Simulation summary

[DFT-PBEsol] V2Se3 [Cm], (010)-oriented surface, t_film = 15.5 Å: D(E) averaged from about 0.2 eV below to about 0.2 eV above E_F = 0.512 states/eV per atom, spin polarisation near the Fermi level = -3.77 %, maximum local spin moment = 0.910 μ_B
[DFT-PBEsol] Au3Ag4 [Immm], (010)-oriented surface, t_film = 8.2 Å: D(E) averaged from about 0.2 eV below to about 0.2 eV above E_F = 0.307 states/eV per atom
[hybrid DFT (HSE06)] ScAl2 [P6/mmm], (11-20)-oriented surface, t_film = 13.4 Å: D(E) averaged from about 0.2 eV below to about 0.2 eV above E_F = 0.365 states/eV per atom
[DFT (r2SCAN)] Mg4ZnIn5 [P-1], (100)-oriented surface, t_film = 10.1 Å: D(E) averaged from about 0.2 eV below to about 0.2 eV above E_F = 0.353 states/eV per atom
[OFR2] Sc2W2C3 [C2/m]: D(E) averaged from about 0.2 eV below to about 0.2 eV above E_F = 0.327 states/eV per atom
[hybrid DFT (HSE06)] Y2Co3Ge [P6_3/mmc], (10-10)-oriented surface, t_film = 13.4 Å: D(E) averaged from about 0.2 eV below to about 0.2 eV above E_F = 0.289 states/eV per atom, spin polarisation near the Fermi level = 33.56 %, maximum local spin moment = 1.884 μ_B
[hybrid DFT (HSE06)] In5Te2SeS2 [R-3m] (remark: doubtful): D(E) averaged from about 0.2 eV below to about 0.2 eV above E_F = 0.307 states/eV per atom
[PBEsol+SOC] CeScSi [I4/mmm]: D(E) averaged from about 0.2 eV below to about 0.2 eV above E_F = 3.170 states/eV per atom, maximum local spin moment = 0.571 μ_B, largest single-atom μ_orb (magnitude) = 0.419 μ_B; vs experiment: CeScSi (P-1): ordered moment = 1.51 μB (for Ce, 1.5 K, neutron powder diffraction)
[DFT-PBEsol] Au3Ag7 [C2/m], (100) surface, 14.4 Å film: D(E) averaged from about 0.2 eV below to about 0.2 eV above E_F = 0.317 states/eV per atom
[optB86b-vdW] HfZrBi [I4mm], (100)-oriented surface, t_film = 11.2 Å: D(E) averaged from about 0.2 eV below to about 0.2 eV above E_F = 1.008 states/eV per atom
[r2SCAN+rVV10] δ-Pd2Al3, (10-10)-oriented surface, t_film = 7.3 Å: D(E) averaged from about 0.2 eV below to about 0.2 eV above E_F = 0.319 states/eV per atom
[DFT (r2SCAN)] Co4NiCu [P3m1]: D(E) averaged from about 0.2 eV below to about 0.2 eV above E_F = 0.745 states/eV per atom, spin polarisation near the Fermi level = -63.71 %, shear modulus (VRH average) = 90.59 GPa, VRH-averaged elastic modulus E = 237.4 GPa, elastic stiffness constant C11 = 359.5 GPa, elastic stiffness constant C12 = 175.4 GPa